{"compound": "tetragonal NaTlGa2Te4", "space_group": "I422, tetragonal", "method": "WC", "electron effective mass [m_e]": 0.17}
{"compound": "orthorhombic ordered Zr0.5Ti0.5Sn", "space_group": "Pmn2_1, orthorhombic", "method": "DFT (PBEsol)", "volume [Å³/atom]": 21.0}
{"compound": "zinc-blende GaN", "space_group": "F-43m", "system": "(110) surface, 8.0 Å film", "method": "vdW-DF", "electron affinity [eV]": 4.30, "observed": "GaN (wurtzite, P63mc): electron affinity = 4.2 eV"}
{"compound": "rhombohedral indium oxide", "system": "neutral O vacancy, O-rich environment, 30 atoms per supercell", "method": "DFT (PBE)", "formation energy [eV]": 3.63}
{"compound": "cubic CsRbPtCl6", "space_group": "F-43m, cubic", "method": "HSE06@PBE", "calculated band gap [eV]": 3.34}
{"compound": "rhombohedral NaBiSeTe", "space_group": "R3m, rhombohedral", "system": "neutral Bi on the Te site, cell size N_atoms = 28", "method": "DFT (PBE)", "mean outward shift of the defect site's first shell of neighbours [Å]": 0.038, "largest shift of a host atom [Å]": 0.151}
{"compound": "cubic CoCuAl", "space_group": "F-43m, cubic", "system": "(110)-oriented surface, slab thickness = 9.7 Å", "method": "WC", "density of states within about 0.2 eV of the Fermi level [states/eV per atom]": 0.829, "largest spin moment on one atom [μB]": 1.061}
{"compound": "orthorhombic MnTe (manganese telluride)", "space_group": "Cmc2_1, orthorhombic", "method": "DFT (r2SCAN)", "largest spin moment on one atom [μB]": 4.251, "observed": "MnTe (P63/mmc): ordered moment = 4.62 μB (for Mn, at 2 K, by neutron diffraction, on a single crystal)"}